Simulation summary

At the DFT (LDA) level, SnZn3 (#221) (constrained to the SnNi3 lattice) shows a B0 of 347 GPa.
According to DFT-PBEsol, fluorite-type platinum dialuminide (under uniaxial strain of +1% in the [111] direction) has a density of states within about 0.2 eV of the Fermi energy of 0.394 states/eV per atom, a ⟨vF⟩ of 9.933 10⁵ m/s, an E_strain of 0.827 meV atom⁻¹ and a uniaxial stress (tension positive) of 1.433 GPa.
At the DFT (r2SCAN) level, Nb5Te4 (#87) shows a cell length a of 10.37 Å, a c lattice constant of 3.705 Å, a mass density of 8.126 g cm⁻³, a nearest-neighbor distance averaged over all atoms of 2.806 Å, a d_min(Nb–first shell) of 2.788 Å and a maximum first-shell bond length around niobium of 3.018 Å. In experiments on it, a = 10.231, c = 3.719 Å (Ti5Te4 type).
According to MACE-MPA-0 (machine-learned potential), BaCdS2O8 (#148) has an average volume per atom of 14.3 Å3/atom.
According to HSE06+D3, C2Cl4N3P (#63) ((001) plane strained biaxially by +1%) has a maximum first-shell bond length around phosphorus of 1.607 Å.
According to r2SCAN+rVV10, Y3Pd2Cd (P4/mmm) (remark: doubtful: it includes the strain energy of another functional's geometry) has a ΔHf of -0.74 eV per atom.
According to DFT (r2SCAN), PbMgS2 (#122) has an average volume per atom of 28.2 Å3/atom.
According to hybrid DFT (HSE06), PdNi4Cu4In3 (#156) has a density of states within about 0.4 eV of the Fermi energy of 0.343 states/eV per atom.
At the DFT-PBEsol level, K2RuF6 (#164) shows an aggregate shear-wave velocity VS of 1.717 km s⁻¹ and a ΘD (elastic) of 233.8 K.
At the MACE-MPA-0 (machine-learned potential) level, LiGeBiS3 (P3m1) shows a wavenumber of the lowest-lying optical phonon at the Brillouin zone centre (negative if imaginary) of 59.31 1/cm.
At the DFT (r2SCAN) level, Cd2Zr3O8 (C2/m) shows a mass density of 5.614 g cm⁻³, a nearest-neighbor distance averaged over all atoms of 2.103 Å, a cell length a of 10.67 Å, a length of lattice vector b of 6.456 Å, a c lattice constant of 5.540 Å and an angle β between the conventional lattice vectors a and c of 103.8 degrees.
According to MACE-MPA-0 (machine-learned potential), Sr6Ga2O (#225) has a Voigt–Reuss–Hill shear modulus of 15.08 GPa, an E_VRH of 36.93 GPa, an elastic modulus C11 of 35.54 GPa, an elastic modulus C12 of 15.73 GPa, an elastic modulus C44 of 19.99 GPa and a Poisson's ratio (Voigt–Reuss–Hill average) of 0.224.
According to GW (G0W0@LDA), SnCl2 (Pnma) (on the lattice of SnBr2) has a calculated VBM–CBM gap of 4.35 eV. When unstrained SnCl2 (Pnma) is measured, the band gap is 3.9 eV.
At the hybrid DFT (HSE06) level, NiCdF6 (#148) (under uniaxial strain of +2% in the [0001] direction) shows a calculated minimum direct band gap of 3.846 eV and a mh* (harmonic average over directions) of 3.345 m_0.
At the HSE06+BSE level, PtTl2F6 (P-3m1) (+3% uniaxial strain along [1-100]) shows a median optical transition energy of 6.889 eV.
According to PBEsol+U, K2PbMnV2O8 (#164) has a total magnetic moment per atom of 0.36 μB/atom.
At the HSE12 level, Ti3MoCo2Si2Ge (#44) shows a calculated VBM–CBM gap of 0.00 eV.
According to r2SCAN+rVV10, MnHg3Se4 (#215) has a ΔHf of -0.38 eV per atom.
At the DFT-PBEsol level, D022 VPt3 (under uniaxial strain of -1% in the [001] direction) shows a total magnetic moment per atom of 0.10 μB/atom. In the lab, unstrained VPt3 (I4/mmm) shows a saturation moment per atom of 0.025 μB (4.2 K, high-field magnetization to 150 kOe).
According to DFT (r2SCAN), InNi3Sn3 (#8) has an average nearest-neighbor distance at the 12-coordinate In site of 3.025 Å.
At the DFT (LDA) level, TaC (P63/mmc) (started as NiAs type) shows an average volume per atom of 11.3 Å3/atom. In the lab, TaC (Fm-3m) shows a volume of 11.04 Å³/atom (diffraction).
According to DFT-PBEsol, HfPdNi2Si4 (#6) has a spectral reflectance at 589 nm of 53.72 %, a 589 nm refractive index of 3.223, an optical constant k at λ = 589 nm of 3.166, a 193 nm refractive index of 1.780 and an optical constant k at λ = 193 nm of 2.428.
According to G0W0+BSE, ramsdellite titania (#62) ((100) plane strained biaxially by +2%) has a binding energy of the lowest Q = 0 exciton of 0.546 eV, an E_opt (first bright exciton) of 3.553 eV and a n at 589 nm including e–h interaction of 2.498. Measurements on unstrained TiO2 (anatase, I41/amd) find a refractive index of 2.554 (at 589 nm). Measurements on unstrained TiO2 (rutile, P42/mnm) find an exciton binding energy of 6 meV.
At the DFT (r2SCAN) level, MnCo3Al2 (#164) shows an average volume per atom of 11.4 Å3/atom.